According to an optimally tuned hybrid (PBE-based, with a spin-orbit correction), MgZnO2 (magnesium zinc oxide) (Pmc21) has a calculated smallest vertical gap minus fundamental gap at the optimally tuned hybrid level of 0.00 eV.

At the r²SCAN level, Lu5YPd4 (P4/mmm) shows a magnetization M of 0.1 μ_B/atom.

According to r2SCAN+rVV10, Tl2Se3Cl2 (P2) has a calculated band gap of 1.8 eV.

When AlSb (F-43m) is measured, the volume is 28.86 Å³/atom (diffraction). At the r²SCAN level, cubic AlSb (without spin polarization) shows a volume of 29 Å³ per atom.